Calculated properties

With HSE06@PBE, we obtain for rhombohedral Cd2HfGeO6 (No. 146) a theoretical band gap of 3.36 eV.
With PBE+D3(BJ), we obtain for monoclinic Al4SnO8 (No. 12) (+1.5% biaxial strain parallel to (001), zero out-of-plane strain) a theoretical band gap of 3.26 eV.
Calculations on monoclinic Cd2SSe (No. 8) (+1% biaxial strain parallel to (100), zero out-of-plane strain) with PBE yield a theoretical band gap of 0.70 eV.
With PBEsol, we obtain for tetragonal ZnSnO2 (No. 129) a theoretical band gap of 0.00 eV.
With HSE06@PBE, we obtain for rhombohedral PbZnS2 (No. 160) a theoretical band gap of 1.51 eV.
With PBE, we obtain for rhombohedral Zn2SSe (No. 160) (at 3 GPa) a theoretical band gap of 1.51 eV.
Calculations on monoclinic W3Ta5 (No. 10) with PBE yield a theoretical band gap of 0.00 eV.
Calculations on beta-Si3N4 (P63/m) (+2.4% uniaxial strain along [0001]) with HSE06@PBE yield a theoretical band gap of 5.18 eV. In experiments on unstrained Si3N4 (amorphous), the band gap is 5.0 eV (stoichiometric).
Calculations on SnGe2N4 (P21/m) (-1% biaxial strain in the (100) plane) with WC yield a theoretical band gap of 1.21 eV.
Calculations on BaI2 (Fm-3m) with HSE06@PBE yield a theoretical band gap of 4.46 eV.
Calculations on a freestanding sheet of ZrPtSe3Te (biaxially strained in plane by -1%) with PBE yield a theoretical band gap of 0.00 eV.
Calculations on trigonal Ga5AlP4As2 (No. 156) ([11-20] axis strained uniaxially by +1.6%) with HSE06@PBE yield a theoretical band gap of 1.04 eV.
With HSE06@PBE, we obtain for Li2SbOF5 (P31) (-1.6% biaxial strain in the (0001) plane) a theoretical band gap of 4.47 eV.
With GW (G0W0 from PBE), we obtain for zinc-blende gallium(III) phosphide a theoretical band gap of 2.24 eV. Experiment gives GaP (F-43m) a band gap of 2.25 eV (zincblende, indirect).
Calculations on cubic V4C3N (No. 221) with PBEsol yield a theoretical band gap of 0.00 eV.
Calculations on In5P2As3 (Imm2) (+0.75% biaxial strain in the (010) plane) with PBEsol yield a theoretical band gap of 0.00 eV. In experiments on In5P2As3 (alloy, F-43m), the band gap is 0.79 eV (film, 77 K, photoluminescence).
With revPBE, we obtain for monoclinic Sc2In3BN6 (No. 8) a theoretical band gap of 0.89 eV.
With HSE06@PBE, we obtain for tetragonal CaSnCl4 (No. 129) (at 1 GPa) a theoretical band gap of 3.71 eV.
Calculations on a freestanding sheet of GeBiSbS4 (uniaxial ΔL/L_0 = +2% along the in-plane direction orthogonal to a shortest lattice vector) with rev-vdW-DF2 yield a theoretical band gap of 0.00 eV.
With LAK, we obtain for rhombohedral CuInCr2Se6 (No. 146) a theoretical band gap of 0.00 eV.
With HSE06@PBE, we obtain for 4H-silicon carbide (No. 186) (-2.4% isotropic strain within the (0001) plane) a theoretical band gap of 3.00 eV. Experiment gives unstrained SiC (4H, P63mc) a band gap of 3.26 eV (300 K).
With PBE, we obtain for tetragonal TaGeSi (No. 107) ([110] axis strained uniaxially by -1%) a theoretical band gap of 0.00 eV. Measurements on unstrained TaGeSi (phase not stated) find a band gap of 0 eV (metallic, no gap).
Calculations on trigonal WMoSe3Te (No. 156) ([1-100] axis strained uniaxially by -4.5%) with HSE06@PBE yield a theoretical band gap of 1.01 eV.
Calculations on trigonal SiGe (No. 156) with HSE06 yield a theoretical band gap of 1.03 eV. When Si0.5Ge0.5 (alloy, amorphous) is measured, the optical gap is 1.43 eV (film, hydrogenated a-Si,Ge:H, about 50 at.% Ge, magnetron sputtered, Tauc plot).
Calculations on monoclinic Hf2NbTi3C6 (No. 12) (-3.6% biaxial strain parallel to (001), zero out-of-plane strain) with PBEsol yield a theoretical band gap of 0.00 eV.
Calculations on HfPtS2Te2 (Pm) with r2SCAN+rVV10 yield a theoretical band gap of 0.00 eV.
Calculations on trigonal Ga5AlP6 (No. 156) (+1% biaxial strain parallel to (0001), zero out-of-plane strain) with HSE06@PBE yield a theoretical band gap of 1.98 eV.
With PBE+D3(BJ), we obtain for rhombohedral Ga8P7As (No. 146) a theoretical band gap of 0.18 eV.
With PBEsol, we obtain for trigonal CrVBi2 (No. 164) (+1.6% isotropic strain within the (0001) plane) a theoretical band gap of 0.00 eV.
Calculations on thortveitite-type manganous pyrophosphate (at 3 GPa) with r2SCAN yield a theoretical band gap of 3.00 eV.
Calculations on tetragonal HZO (No. 115) (+1% biaxial strain parallel to (110), zero out-of-plane strain) with GW (G0W0 from PBE) yield a theoretical band gap of 5.79 eV.
With PBEsol, we obtain for a sheet of P (+1.6% uniaxial strain along a shortest lattice vector) a theoretical band gap of 0.68 eV.